{"compound": "rhombohedral Ga₅Al₃As₈", "space_group": "R3m, #160", "system": "Pb-for-Al substitution (Pb_{Al}) (site 2 of 3), substituted fraction x = 1/9", "method": "r2SCAN", "a [Å]": 4.036, "length of lattice vector c [Å]": 79.08, "mean dopant–neighbour distance over the 4 closest atoms [Å]": 2.751, "lattice volume change on a per-atom basis [%]": 1.910}
{"compound": "tetragonal Ti₂CoGa", "space_group": "P4/mmm, #123", "method": "r2SCAN", "a [Å]": 2.768, "length of lattice vector c [Å]": 7.390, "theoretical density [g/cm3]": 6.582, "⟨dNN⟩ [Å]": 2.612, "minimum atomic pair distance r_min [Å]": 2.560}
{"compound": "YSeF", "space_group": "P-6m2", "system": "Zr substituting for Y, 1 in 8", "method": "r2SCAN", "a [Å]": 3.973, "length of lattice vector c [Å]": 3.950, "mean dopant–neighbour distance over the 3 closest atoms [Å]": 2.240, "lattice volume change on a per-atom basis [%]": -1.481}
{"compound": "tetragonal SrCuBi", "space_group": "P4/nmm, #129", "system": "Y-for-Sr substitution (Y_{Sr}), substituted fraction x = 1/8", "method": "r2SCAN", "a [Å]": 4.749, "length of lattice vector c [Å]": 7.133, "mean dopant–neighbour distance over the 10 closest atoms [Å]": 3.228, "lattice volume change on a per-atom basis [%]": -1.606}
{"compound": "tetragonal La₅Ag₂Sn", "space_group": "I4/mcm, #140", "method": "r2SCAN", "a [Å]": 8.564, "length of lattice vector c [Å]": 13.67}
{"compound": "Zn2SnGeP4", "space_group": "I-4", "method": "r2SCAN", "a [Å]": 5.547, "length of lattice vector c [Å]": 11.04}
{"compound": "W2MoSi5C8", "space_group": "R3m", "system": "N substituting for C (site 7 of 8), 12.5% N", "method": "r2SCAN", "a [Å]": 3.068, "length of lattice vector c [Å]": 65.50, "mean dopant–neighbour distance over the 4 closest atoms [Å]": 2.038, "lattice volume change on a per-atom basis [%]": -1.537}
{"compound": "rhombohedral Ga₂AlAs₃", "space_group": "R3, #146", "system": "Cd-for-Al substitution (Cd_{Al}) (site 2 of 2), substituted fraction x = 1/4", "method": "r2SCAN", "a [Å]": 6.942, "length of lattice vector c [Å]": 19.98, "mean dopant–neighbour distance over the 4 closest atoms [Å]": 2.596, "lattice volume change on a per-atom basis [%]": 1.590}
{"compound": "rhombohedral Y₃NO₃", "space_group": "R3̄m, #166", "method": "r2SCAN", "a [Å]": 6.792, "length of lattice vector c [Å]": 16.53}
{"compound": "cubic LaHg₂Zn", "space_group": "Fm3̄m, #225", "method": "r2SCAN", "a [Å]": 7.276}
{"compound": "tau4-FeAl₃Si₂", "space_group": "Pbcn, #60", "method": "r2SCAN", "a [Å]": 6.026, "cell length b [Å]": 6.027, "length of lattice vector c [Å]": 9.395}
{"compound": "monoclinic LaSbP₂", "space_group": "Cm, #8", "system": "Ba-for-La substitution (Ba_{La}), 25% Ba substitution", "method": "r2SCAN", "a [Å]": 11.59, "cell length b [Å]": 3.980, "length of lattice vector c [Å]": 4.468, "mean dopant–neighbour distance over the 9 closest atoms [Å]": 3.307, "lattice volume change on a per-atom basis [%]": 3.966}
{"compound": "orthorhombic YTeBr", "space_group": "Pmmn, #59", "method": "r2SCAN+D3(BJ)", "a [Å]": 4.216, "cell length b [Å]": 6.080, "length of lattice vector c [Å]": 8.133}
{"compound": "hexagonal W₂MoS₄Se₂", "space_group": "P6̄m2, #187", "system": "Bi-for-Mo substitution (Bi_{Mo}), substituted fraction x = 1/4", "method": "r2SCAN+D3(BJ)", "a [Å]": 3.235, "length of lattice vector c [Å]": 19.72, "mean dopant–neighbour distance over the 6 closest atoms [Å]": 2.768, "lattice volume change on a per-atom basis [%]": 2.747}
{"compound": "triclinic Sn₂HgBi₂", "space_group": "P1̄, #2", "method": "PBEsol", "a [Å]": 4.621, "cell length b [Å]": 5.317, "length of lattice vector c [Å]": 6.586, "theoretical density [g/cm3]": 10.06, "⟨dNN⟩ [Å]": 3.067, "minimum atomic pair distance r_min [Å]": 3.066}
{"compound": "Pt3B2", "space_group": "R-3c", "method": "r2SCAN", "a [Å]": 5.911, "length of lattice vector c [Å]": 12.18, "theoretical density [g/cm3]": 16.41, "⟨dNN⟩ [Å]": 2.160, "mean Pt–neighbor distance (4 nearest neighbors) [Å]": 2.213}
{"compound": "tetragonal MgLaZn₂In", "space_group": "I4̄m2, #119", "system": "Ge-for-In substitution (Ge_{In}), substituted fraction x = 1/5", "method": "r2SCAN", "a [Å]": 4.398, "length of lattice vector c [Å]": 11.42, "mean dopant–neighbour distance over the 4 closest atoms [Å]": 2.660, "lattice volume change on a per-atom basis [%]": -1.745}
{"compound": "monoclinic Hf₃Se₄Te₂", "space_group": "C2/m, #12", "method": "HSE06+D3", "a [Å]": 14.84, "cell length b [Å]": 3.821, "length of lattice vector c [Å]": 9.172, "theoretical density [g/cm3]": 7.421, "⟨dNN⟩ [Å]": 2.704, "angle between the a and c axes of the conventional cell [degrees]": 107.8}
{"compound": "RhPtGe", "space_group": "F-43m", "method": "r2SCAN", "a [Å]": 5.754, "theoretical density [g/cm3]": 12.93, "⟨dNN⟩ [Å]": 2.491, "mean Pt–neighbor distance (4 nearest neighbors) [Å]": 2.491}
{"compound": "rhombohedral Mn₂Ni₃Ge", "space_group": "R3̄m, #166", "system": "Al-for-Ge substitution (Al_{Ge}), substituted fraction x = 1/4", "method": "r2SCAN", "a [Å]": 4.818, "length of lattice vector c [Å]": 11.26, "mean dopant–neighbour distance over the 6 closest atoms [Å]": 2.340, "lattice volume change on a per-atom basis [%]": -0.196}
{"compound": "orthorhombic BaSr₂O₃", "space_group": "Immm, #71", "system": "Ca-for-Ba substitution (Ca_{Ba}), 11.1% Ca substitution", "method": "HSE06", "a [Å]": 3.709, "cell length b [Å]": 5.264, "length of lattice vector c [Å]": 11.18, "mean dopant–neighbour distance over the 6 closest atoms [Å]": 2.535, "lattice volume change on a per-atom basis [%]": -1.444}
{"compound": "SrZnInGa2", "space_group": "C2", "method": "r2SCAN", "a [Å]": 6.265, "cell length b [Å]": 11.34, "length of lattice vector c [Å]": 4.431, "theoretical density [g/cm3]": 6.077, "⟨dNN⟩ [Å]": 2.748, "mean In–neighbor distance (4 nearest neighbors) [Å]": 2.729}
{"compound": "monoclinic HfSnS₂Se₂", "space_group": "C2, #5", "method": "r2SCAN", "a [Å]": 13.05, "cell length b [Å]": 7.495, "length of lattice vector c [Å]": 7.438}
{"compound": "tetragonal SrRh₂P₂", "space_group": "I4/mmm, #139", "experiment": "a = 3.937, c = 11.715 Å (single crystal, 297.9 K, single-crystal X-ray diffraction)", "method": "r2SCAN", "a [Å]": 3.929, "length of lattice vector c [Å]": 11.95}